Computed values

## AlGaCu2S4 (space group #82)
DD-r²SCANH with spin-orbit coupling results
calculated VBM–CBM gap: 2.9 eV

## Tl2TiS3 (space group C2/c)
r²SCAN+rVV10 results
calculated VBM–CBM gap: 1.0 eV

## NaRbSe2O7 (space group #2)
r2SCAN results
net magnetization: 0.0 Bohr magnetons per atom

## Sb4Te2SeS3 (space group #26)
DD-r²SCANH with spin-orbit coupling results
DD-r2SCANH minimum direct gap minus fundamental gap: 0.03 eV

## Pd5Mg4Sb4 (space group #160)
r²SCAN+rVV10 results
elongation of the crystal's equilibrium form: 1
flatness of the equilibrium crystal habit: 1.08
Wulff area fraction of the main facet family: 19 %
weighted surface energy of the Wulff shape: 1.078 J/m²
E_f of a 5 nm nanoparticle: -0.469 eV per atom
sphericity of the Wulff shape: 0.95

## Ba2SiS4 (space group Pnma)
HSE06 results
calculated smallest direct gap: 4.12 eV
calculated band gap with SOC: 4.12 eV

## orthorhombic Sr2Ge (space group Pnma)
r2SCAN results
B_0: 30 GPa

## SbAs3Te6 (space group #8)
HSE06 results
calculated smallest direct gap: 0.74 eV

## YZr2In (space group Cmcm)
r2SCAN results
cell volume per atom: 26 Å3/atom

## Sn2Ta2O7 (space group Fd-3m)
r2SCAN results
cell volume per atom: 14 Å3/atom
observed: volume 13.08 Å³/atom (diffraction)

## LiNbO3-type MgTiO3 (space group R3c), (21-31) surface
r2SCAN results
γ_surf: 1.7 J/m²

## MgSrP3O2N5 (space group #14)
HSE06 results
calculated VBM–CBM gap: 5.6 eV

## PtGeSe (space group #29)
HSE06 results
calculated VBM–CBM gap: 0.9 eV

## dhcp La (space group P63/mmc), (10-12) surface
r²SCAN+rVV10 results
electron work function: 3.0 eV
observed: La (P63/mmc): work function 3.4 eV (polycrystal, preferred literature value)

## Sc3SbSe2 (space group #15), (131) slab
PBEsol results
electron work function: 3.5 eV

## Ti3N2 (space group R-3c), (01-15) surface
r²SCAN+rVV10 results
electron work function: 3.3 eV

## NaAg4F5 (space group I4/m)
r2SCAN results
rigidity modulus: 14 GPa
Young's modulus: 40 GPa

## perovskite yttrium scandate
r²SCAN+rVV10 results
theoretical density: 4.97 g/cm³
decomposition energy ΔE_d (compound minus competing phases): 3 meV/atom
cohesive energy E_c: 7.32 eV per atom
observed: density 4.931 g/cm³ (perovskite, from unit-cell volume)

## Zr5Co4Ni (space group C2/m), elements: metals
r2SCAN results
minimum site-exchange energy of two unlike atoms: 0.13 eV

## L12 GaFe3 (space group #221), (111) slab
r2SCAN results
remark: on (111), next to Fe
r²SCAN barrier height ΔE‡ for dissociating adsorbed H2O: 0.73 eV
r2SCAN activation energy for H2O dissociation from the gas phase: 0.41 eV
r2SCAN final-state (FS) energy of H2O split into neighbouring adsorbates: -1.33 eV
r2SCAN transition-state energy for H2O dissociation: 0.412 eV

## BiSb3Te6 (space group #160), (11-20) slab
r²SCAN+rVV10 results
γ_surf: 0.5 J/m²

## matlockite-type barium fluoroiodide
HSE06 results
calculated VBM–CBM gap: 5.1 eV

## ZrAg2Rb2S4 (space group #21)
DD-r²SCANH with spin-orbit coupling results
calculated VBM–CBM gap: 3.8 eV

## AlFe14Mn (space group #65), (201) slab
r2SCAN results
γ_surf: 2.4 J/m²